DFT results

formula  space group  system  functional  remark  result  measured
Co2SnGe(0 0 1) slab  P21/c  8.1 Å thick layer  HISS  doubtful: it includes the strain energy of another functional's geometry  surface energy 2.15 J/m²  -
HgZnTe2  Pmn21  (100) surface, 8.9 Å film  HSE06  -  calculated smallest direct gap 1.817 eV  -
SrTa2O6  P4/mmm  neutral tantalum vacancy defect (v(Ta)), 36-atom simulation cell  DSH  doubtful  calculated widest gap near the Fermi level 4.074 eV  undoped SrTa2O6 (phase not stated): band gap 4.4 eV (powder)
MgB7  C2/m  Sn substituting for Mg (12-fold site), 1 in 8  PBEsol+D3(BJ)  -  calculated widest gap near the Fermi level 0.939 eV; calculated gap between filled and empty levels 0.000 eV  undoped MgB7 (Imma): band gap 1.9 eV (single crystal, UV-vis spectroscopy)
MgMnPd6  I4mm  -  PET-OMat-S (machine-learned potential)  -  elastic constant C44 72.97 GPa; Poisson's ratio (Hill average) 0.350; longitudinal speed of sound in a polycrystal 4.410 km/s; transverse speed of sound in a polycrystal 2.117 km/s; elastic Debye temperature 285.0 K  -
SrTa4O11  P6322  sodium dopant on a tantalum site (Na(Ta)) (site 1 of 2), site fraction 1/8  r²SCAN+D3(BJ)  -  substitution energy 14.44 eV  -
Pb3Sn3SeTe5(1 1 0) slab  P2/m  7.7 Å thick layer  MS2  -  electron affinity 4.13 eV  -
HgPbO3  R-3  (11-20) surface, 11.6 Å film  MS1  doubtful: it includes the strain energy of another functional's geometry  surface energy 0.59 J/m²  -
WCoPt2  Cmcm  -  LDA  doubtful: it includes the strain energy of another functional's geometry  energy of mixing from WCo3 and WPt3 in the P63/mmc structure 33.43 meV/atom  -
Ag3Al(11-20) slab  R-3m  7.2 Å thick layer  SG4  -  density of states within about 0.2 eV of the Fermi level 0.270 states/eV per atom  -
Hf2NbMoC4(11-20) slab  R3m  4.8 Å thick layer  AM05  doubtful: it includes the strain energy of another functional's geometry  surface energy 3.51 J/m²  -
YPd2Sb(10-10) slab  P63/mmc  11.7 Å thick layer  HSE06  doubtful: it includes the strain energy of another functional's geometry  surface energy 1.35 J/m²  -
HfInSe2  R3m  (11-20) surface, 7.2 Å film  SevenNet-l3i5 (machine-learned potential)  -  surface energy 0.31 J/m²  -
Sc12ZrAl3  P4/mmm  neutral aluminum interstitial (Al(i)), 32-site supercell, all Δμ = 0 relative to the elemental phases  rMS-RPBEl  doubtful: it includes the strain energy of another functional's geometry  formation energy 1.90 eV  -
BaIr2Sn2  Cmme  germanium dopant on a tin site (Ge(Sn)) (4-fold site), site fraction 1/12  r²SCAN+SOC  -  density of states within about 0.4 eV of the Fermi level 0.547 states/eV per atom  -
LiTiFePt  F-43m  scandium dopant on a titanium site (Sc(Ti)), site fraction 1/8  GGA-PBEsol  -  density of states within about 0.4 eV of the Fermi level 1.020 states/eV per atom; spin polarisation near the Fermi level -52.76 %; largest spin moment on one atom 1.009 μB  -
CV2  P-3m1  -  MN15-L  -  density of states within about 0.4 eV of the Fermi level 0.451 states/eV per atom  -
Hf5MnRh4(1 1 0) slab  P4/mmm  9.0 Å thick layer  LDA  -  calculated band gap 0.00 eV  -
Be2Ru  P63/mmc  (10-10) surface, 3.7 Å film  r²SCAN+SOC  doubtful: it includes the strain energy of another functional's geometry  surface energy 3.08 J/m²  -
Cd5ZnS3Se3  R3  neutral Cd vacancy (site 1 of 3), 24-atom cell, from the pure elements  PET-OMat-S (machine-learned potential)  -  formation energy 3.23 eV  -
Cd4SSe3  P3m1  -  vdW-DF3-opt2  -  calculated widest gap near the Fermi level 0.434 eV; calculated gap between filled and empty levels 0.434 eV  -
Cu2ZnO4  I41/amd  -  r²SCAN  not the ground state  lattice constant a 5.846 Å; lattice constant c 8.267 Å  -
Ti3Ni13  P-6m2  cobalt dopant on a nickel site (Co(Ni)) (next to 8 Ni and 4 Ti), site fraction 1/39  SevenNet-l3i5 (machine-learned potential)  -  substitution energy 0.30 eV  -
MgGa2  P63/mmc  (0001) surface, 13.6 Å film  optB86b-vdW  doubtful  density of states within about 0.2 eV of the Fermi level 0.443 states/eV per atom  -